Simulation summary

tetragonal K2Ba2BiSb [P-4m2], (100) in-plane biaxial strain of -0.75%; DSH; theoretical E_gap: 1.89 eV
cubic K2LiInF6 [Fm-3m]; PBEsol; theoretical E_gap: 5.46 eV
RuNi8 [I4/mmm]; PBEsol+SOC; theoretical E_gap: 0.00 eV
orthorhombic CaAg2SiS4 [I222]; AM05; theoretical E_gap: 0.37 eV
CsInBr3 [Imm2], -4.5% biaxial strain in the (001) plane; r²SCAN+rVV10; theoretical E_gap: 3.02 eV
trigonal Zn8SeTe7 [P3m1], (10-10) in-plane biaxial strain of -1%; HSE06; theoretical E_gap: 1.63 eV
rhombohedral In4Al3NP6 [R3m], cell parameters taken from Ga4Al3NP6; HISS; theoretical E_gap: 0.95 eV
rhombohedral Y2Sc2AlN5 [R-3m]; LDA (remark: doubtful: the gap is so narrow that the bands may be crossed or inverted); theoretical E_gap: 0.07 eV
monoclinic Fe2Co [C2/m]; HSE12s; theoretical E_gap: 0.00 eV
Zr2CN [Pmmn], on the lattice of Nb2CN; HISS; theoretical E_gap: 0.00 eV
trigonal Mn2AlPd9 [P-3m1]; PBEsol+SOC; theoretical E_gap: 0.00 eV
orthorhombic Mo3AlGa2Sb3 [Fmm2], (100) in-plane biaxial strain of -1.6%; HSE06; theoretical E_gap: 0.00 eV
tetragonal NbCrC2 [P4/mmm]; HISS; theoretical E_gap: 0.00 eV
monoclinic Ba2LaTaO6 [C2/m]; HSE12; theoretical E_gap: 5.55 eV
orthorhombic Zn3Y6Al2In [Immm]; r2SCAN; theoretical E_gap: 0.00 eV
tetragonal Mg3BN3 (magnesium boron nitride) [P4/mmm], input space group Pmmm, No. 47; r2SCAN; theoretical E_gap: 0.67 eV
monoclinic Ca2SnGeSe4 [P2/m], -2.25% biaxial strain in (001), no Poisson relaxation; DD-PBE0; theoretical E_gap: 1.45 eV
2H-tungsten diselenide, (0001) in-plane biaxial strain of +4.5%; r²SCANh; theoretical E_gap: 0.95 eV; vs experiment: unstrained WSe2 (P63/mmc): band gap 1.2 eV (indirect)
tetragonal Cs2GeClBr5 [I4mm]; HSE06; theoretical E_gap: 2.27 eV
Sn2Cd4SeTe5 [P3m1], on the lattice of Sn2Ge4SeTe5; HISS; theoretical E_gap: 0.00 eV
hexagonal BaZnOS (barium zinc oxysulfide) [P63mc]; BLYP; theoretical E_gap: 2.49 eV; vs experiment: BaZnOS (Cmcm): optical gap 3.9 eV (give or take 0.3, at an unstated temperature, by diffuse-reflectance spectroscopy)
trigonal Pt3Se4Te2 [P-3m1]; rVV10; theoretical E_gap: 0.00 eV
rhombohedral HgZnSSe [R3m], (0001) in-plane biaxial strain of -0.5%; r²SCANh; theoretical E_gap: 0.66 eV
rhombohedral Fr4ZnSb2 [R-3m]; PBEsol; theoretical E_gap: 0.46 eV